Bi$_{2}$OS$_{2}$ (space group P4/nmm, tetragonal), under biaxial strain of +3% in the (001) plane
functional: PET-MAD-S 1.6+D3(BJ) (machine-learned potential)
cell volume per atom: 22.5 Å^3/atom

GaSb (space group R-3m)
functional: PET-MAD-S 1.6 (machine-learned potential)
cell volume per atom: 29.1 Å^3/atom

C$_{2}$N$_{2}$Nb$_{3}$Zr (space group Pmmm, orthorhombic)
functional: PET-OMAD-S (machine-learned potential)
cell volume per atom: 11.1 Å^3/atom

TbFe2B2 (space group I4/mmm)
functional: MACE-MPA-0 (machine-learned potential)
cell volume per atom: 12.4 Å^3/atom

Sc4NbV3Si4 (space group I-42m)
functional: DFT (PBEsol)
cell volume per atom: 16.6 Å^3/atom

β-molybdenum monoboride (space group Cmcm, orthorhombic), under biaxial strain of +0.5% in the (010) plane
functional: DFT (LDA)
cell volume per atom: 10.1 Å^3/atom
expt.: unstrained MoB (I41/amd): volume = 10.23 Å³/atom (diffraction)

Ag$_{2}$CdPbSe$_{2}$Te$_{2}$ (space group Fmm2, orthorhombic)
functional: PET-OMAD-S (machine-learned potential)
cell volume per atom: 30.8 Å^3/atom

Ir2CuMg (space group Cmm2)
functional: SOGGA
cell volume per atom: 14.1 Å^3/atom

ordered Mg$_{0.25}$Zn$_{0.75}$S (space group R3m, rhombohedral)
functional: vdW-DF3-opt2
cell volume per atom: 20.3 Å^3/atom

CdIn$_{2}$O$_{6}$Zn$_{2}$ (space group R3m, rhombohedral)
functional: MACE-MPA-0 (machine-learned potential)
cell volume per atom: 14.0 Å^3/atom

S$_{4}$Se$_{2}$Ti$_{3}$ (space group C2/m, monoclinic), P = 1 GPa
functional: BEEF-vdW
cell volume per atom: 20.7 Å^3/atom

AgTiZr (space group I4mm, tetragonal), uniaxial strain ∥ [100]: -2%
functional: DFT (PBEsol)
cell volume per atom: 18.4 Å^3/atom

ZnIn2S2Te2 (space group P1)
functional: DFT (PBEsol)
cell volume per atom: 28.1 Å^3/atom

Cu$_{3}$S$_{5}$SeY$_{3}$ (space group P31m, trigonal)
functional: SOGGA
cell volume per atom: 22.2 Å^3/atom

3R-MoSe2 (space group R3m), +0.5% uniaxial strain along [1-100]
functional: DFT (LDA)
cell volume per atom: 19.7 Å^3/atom

Al$_{3}$NiTa$_{2}$ (space group P6$_{3}$/mmc, hexagonal)
functional: PET-OMat-S (machine-learned potential)
cell volume per atom: 14.8 Å^3/atom